crystal & space group & system & method & phonon-limited resistivity at 300 K [μΩ cm] & experiment \\
\hline
full-Heusler LuPd2Sn & - & +2.25% [001]/[110] shear strain & DFT (PBEsol) & 43.3 & unstrained LuPd2Sn (Fm-3m): resistivity 64.4 μΩ cm (polycrystal, 300 K, ac van der Pauw four-probe) \\
HfCuGa2 & P4/mmm & - & r2SCAN meta-GGA & 14.3 & - \\